{"compound": "IrCo2Ni", "space_group": "P3m1", "method": "PET-OMat-S (machine-learned potential)", "ΔEf [eV atom⁻¹]": 0.05}
{"compound": "cubic antiperovskite rubidium auride oxide", "method": "DFT-PBEsol", "ΔEf [eV atom⁻¹]": -0.62}
{"compound": "In₃AlGa₂S₃Se₃", "space_group": "Cm, #8", "method": "PBE+D3(BJ)", "ΔEf [eV atom⁻¹]": -0.58}
{"compound": "zirconium tin selenide ZrSnSe₄", "space_group": "P2/m, #10", "method": "DFT (LDA)", "remark": "doubtful: it includes the strain energy of another functional's geometry", "ΔEf [eV atom⁻¹]": -0.78}
{"compound": "Al₂InGaN₂As₂", "space_group": "Cmm2, #35", "method": "MACE-MPA-0 (machine-learned potential)", "remark": "doubtful: it relaxed to a cell whose proportions differ from the given one's by over 8%", "ΔEf [eV atom⁻¹]": -0.38}
{"compound": "TiFe", "space_group": "Pm-3m", "expt.": "formation enthalpy -45 kJ/mol (at 298 K, by solution calorimetry)", "method": "DFT-PBEsol", "ΔEf [eV atom⁻¹]": -0.48}
{"compound": "Al7Ga2P3As6", "space_group": "Cm", "method": "DFT-r2SCAN", "remark": "doubtful: it includes the strain energy of another functional's geometry", "ΔEf [eV atom⁻¹]": -0.62}
{"compound": "Ga₂NP", "space_group": "R3m, #160", "method": "DFT-PBE", "ΔEf [eV atom⁻¹]": -0.18}
{"compound": "La₃AgAu₃Sn₄ intermetallic", "space_group": "Cm, #8", "method": "DFT-PBEsol", "ΔEf [eV atom⁻¹]": -0.75}
{"compound": "CsRbSnBr₂I₄", "space_group": "Cm, #8", "method": "SevenNet-0+D3(BJ) (machine-learned potential)", "ΔEf [eV atom⁻¹]": -1.34}
{"compound": "ordered HgSe₀.₂₅Te₀.₇₅", "space_group": "Pmm2, #25", "method": "PET-OMat-S (machine-learned potential)", "ΔEf [eV atom⁻¹]": -0.16}
{"compound": "Tl₈C₄Te₂SeS", "space_group": "R3m, #160", "method": "PET-MAD-S 1.6 (machine-learned potential)", "ΔEf [eV atom⁻¹]": 0.73}